Calculated properties

* rhombohedral Zn2Ga3AlO8 [R-3m, rhombohedral], +3% biaxial strain in the (0001) plane: DFT (PBEsol) (remark: without LO-TO splitting) top zone-centre optical mode 662 cm-1
* tetragonal VTiCN [P4/nmm, tetragonal]: DFT (PBEsol) (remark: without LO-TO splitting) top zone-centre optical mode 683 cm-1
* tetragonal AuNi2In [I-4m2, tetragonal]: DFT (PBEsol) (remark: without LO-TO splitting) top zone-centre optical mode 207 cm-1
* rhombohedral NiPtF6 [R-3, rhombohedral], +1.5% biaxial strain in the (10-10) plane: DFT (r2SCAN) (remark: without LO-TO splitting) top zone-centre optical mode 583 cm-1
* tetragonal ordered Hf0.5Ti0.5O2 [I41md, tetragonal]: hybrid DFT (HSE06) (remark: without LO-TO splitting) top zone-centre optical mode 821 cm-1
* cubic BaFeO3: PBEsol+U (remark: without LO-TO splitting) top zone-centre optical mode 457 cm-1
* tetragonal Nb6IrPd [I4/mmm, tetragonal]: PET-OMat-S (machine-learned potential) (remark: without LO-TO splitting) top zone-centre optical mode 230 cm-1
* tetragonal In4GeSb2Te [I-42m, tetragonal]: PET-MAD-S 1.6+D3(BJ) (machine-learned potential) (remark: without LO-TO splitting) top zone-centre optical mode 231 cm-1
* hexagonal trinickel nitride [P-6m2, hexagonal], on the lattice of Mn3N: DFT (r2SCAN) (remark: without LO-TO splitting) top zone-centre optical mode 573 cm-1
* titanium(IV) oxide-II, -0.5% biaxial strain in the (001) plane: DFT (r2SCAN) (remark: without LO-TO splitting) top zone-centre optical mode 828 cm-1; vs experiment: unstrained TiO2 (rutile, P42/mnm): highest zone-centre phonon 826 cm⁻¹ (Raman)
* MgCdZn2O4 [P-42m]: DFT (r2SCAN) (remark: without LO-TO splitting) top zone-centre optical mode 531 cm-1
* Li5HF4 [R-3m]: DFT (r2SCAN) (remark: without LO-TO splitting) top zone-centre optical mode 1131 cm-1